Computed values

compound & space group & case & method & remark & result & measured \\
\hline
Ru$_{6}$In$_{5}$Sn & Cmmm, orthorhombic & under biaxial strain of +2% in the (001) plane & WC & - & density of states within about 0.4 eV of the Fermi level 1.001 states/eV per atom & - \\
LaCuF6 & R-3m & - & PBEsol & - & largest spin moment on one atom 1.067 μB & - \\
Ti$_{10}$TaNb & C2/m, monoclinic & +3.6% biaxial strain parallel to (001), zero out-of-plane strain & r²SCAN & - & theoretical band gap 0.00 eV & - \\
Mn$_{2}$Zr$_{2}$CSi$_{2}$ & I4/mmm, tetragonal & - & r²SCAN & - & density of states within about 0.2 eV of the Fermi level 0.350 states/eV per atom; spin polarisation near the Fermi level 20.94 %; largest spin moment on one atom 2.859 μB & - \\
Rh8Ni & I4/mmm & at 4 GPa & SevenNet-l3i5 (machine-learned potential) & - & volume 13.7 Å³ per atom & - \\
Mg$_{2}$ZnGe$_{2}$O$_{7}$ & P-42$_{1}$m, tetragonal & - & HSE06 & - & theoretical smallest direct gap 4.149 eV & - \\
Na$_{4}$Li$_{4}$HfZrO$_{8}$ & P-1, triclinic & - & LDA+U & - & theoretical smallest direct gap 3.413 eV & - \\
NbCo$_{4}$Al & F-43m, cubic & - & PBEsol & without LO-TO splitting & highest zone-center phonon frequency 408 cm⁻¹ & - \\
Tl$_{2}$TaSCl$_{5}$ & I4mm, tetragonal & - & BLYP & doubtful & mean electron effective mass 1.80 electron masses & - \\
Ti$_{5}$Fe$_{4}$Rh & P4/mmm, tetragonal & - & optB88-vdW & - & formation energy -0.52 eV per atom & - \\
Sr$_{3}$Bi$_{2}$Te$_{6}$ & R-3m, rhombohedral & - & LDA & - & theoretical smallest direct gap 0.505 eV & - \\
TaNb$_{2}$Mo$_{4}$ & R3m, rhombohedral & - & HSE06 & - & theoretical band gap 0.00 eV & - \\
RbLaS2 & R-3m & - & sX-LDA & - & mean electron effective mass 0.55 electron masses & - \\
hcp Cu & P6$_{3}$/mmc, hexagonal & - & LDA & - & longitudinal speed of sound in a polycrystal 5.279 km/s; transverse speed of sound in a polycrystal 2.530 km/s; elastic Debye temperature 380.8 K & Cu (3-layer polytype, Fm-3m): Debye temperature = 315 K (calorimetric, Debye curve fitted where Cm = half of 3R); Cu (Fm-3m): longitudinal speed of sound = 4700 m/s, or 4.7 km/s (typical value), transverse speed of sound = 2.27 km/s (approximate) \\
AgAuCl$_{4}$ & C2/m, monoclinic & +4.5% [001] uniaxial strain & rev-vdW-DF2 & - & volume 26.8 Å³ per atom & unstrained AgAuCl4 (C2/c): volume = 24.88 Å³/atom (diffraction) \\
hexagonal WO$_{3}$ & P6/mmm, hexagonal & sheared by +1.12% between the [1-100] and [0001] axes & r²SCAN & doubtful & hole mass (harmonic mean over directions) 1.839 m_e & - \\
K2CuAuI6 & I4/mmm & - & PET-MAD-S 1.6 (machine-learned potential) & - & formation energy -0.88 eV per atom & - \\
TaGe$_{2}$ & I4/mmm, tetragonal & - & optB86b-vdW & - & density of states within about 0.2 eV of the Fermi level 0.285 states/eV per atom; mean Fermi velocity 7.683 10⁵ m/s; energy relative to the P6222 structure 40.26 meV/atom & - \\
In3Ga5As8 & R3m & R3m order with 12% unlike pairs & WC & doubtful: it includes the strain energy of another functional's geometry & energy relative to the R3m order with 38% unlike pairs -0.619 meV/atom & - \\
ZrTaCSn & P3m1, trigonal & ordering with P3m1 symmetry, 33% of pairs unlike & vdW-DF3-opt1 & - & density of states within about 0.4 eV of the Fermi level 0.493 states/eV per atom & - \\
Ba$_{2}$SrWO$_{6}$ & C2/m, monoclinic & under biaxial strain of +2.25% in the (010) plane & r²SCAN & - & energy relative to the unstrained cell 8.994 meV/atom; mean in-plane stress, positive in tension 4.051 GPa & - \\
Ru$_{2}$PtNiAl$_{4}$ & P4mm, tetragonal & - & r²SCAN & - & density of states within about 0.2 eV of the Fermi level 0.379 states/eV per atom; shear modulus (Hill average) 103.3 GPa; Young's modulus (Hill average) 264.9 GPa; elastic constant C11 302.8 GPa; elastic constant C12 162.0 GPa; elastic constant C13 132.6 GPa & - \\
InAl$_{7}$N$_{2}$P$_{6}$ & Pmm2, orthorhombic & - & PET-OMAD-S (machine-learned potential) & - & lowest optical phonon at the zone centre (negative if imaginary) 48.73 cm⁻¹ & - \\
Li2YbYF8 & I-4 & - & HSE06 & 4f levels left out & theoretical band gap 10.34 eV & - \\
Ir2Co2PtAl5 & C2/m & - & PBEsol+DMFT & - & largest lasting moment of a d shell in the paramagnet 0.237 μB; largest instantaneous moment of a d shell 1.360 μB; mass enhancement of the quasiparticles 1.326 & - \\
ZnCdSe$_{4}$ & P2$_{1}$/c, monoclinic & - & PBEsol & - & mean distance from the Se site to its first shell of neighbours 2.388 Å & - \\
Sr3CaO & Pm-3m & - & HSE06 & - & theoretical band gap 0.00 eV & - \\
CoPt$_{4}$Zn & P4/mmm, tetragonal & - & HISS & - & density of states within about 0.2 eV of the Fermi level 0.291 states/eV per atom; spin polarisation near the Fermi level -5.55 %; largest spin moment on one atom 2.440 μB & - \\
FePd$_{7}$ & Fm-3m, cubic & - & SevenNet-0 (machine-learned potential) & - & longitudinal speed of sound in a polycrystal 4.473 km/s; transverse speed of sound in a polycrystal 1.942 km/s; elastic Debye temperature 264.0 K & - \\
Ta3MnIr4 & Cmmm & - & PET-OMat-S (machine-learned potential) & - & lowest optical phonon at the zone centre (negative if imaginary) 76.84 cm⁻¹ & - \\
MgLa$_{2}$MoO$_{6}$ & R-3, rhombohedral & - & AM05+SOC & - & net magnetic moment 0.20 μB per atom & - \\
Cd$_{3}$Be$_{3}$Se$_{2}$Te$_{4}$ & Cm, monoclinic & - & HSE06 & - & volume 26.3 Å³ per atom & - \\